[DFT (r2SCAN)] LiMnB4 (lithium manganese boride) (P6/mmm) (remark: the magnetic order is undecided): net moment = 0.0 μB per atom
[r2SCAN+rVV10, for the best-conducting or the mean polarisation] Pd-Cu-Zn-Sn compound Pd2Cu2Zn3Sn (R-3m): energy of the lowest plasmon for the best-conducting or the mean polarisation = 13.09 eV
[DFT (PBE)] Rh-Fe-Ga compound Rh2FeGa (Fm-3m): energy of formation = -0.4 eV per atom
[r2SCAN+U] grattarolaite (Fe3O3(PO4)): largest atomic moment = 3.85 μB, magnetisation = 0.00 T, lead of parallel spins over the best other order = -171 meV per magnetic atom [observed: ordered moment = 4.3 μB (rhombohedral, non-centrosymmetric, powder, for Fe)]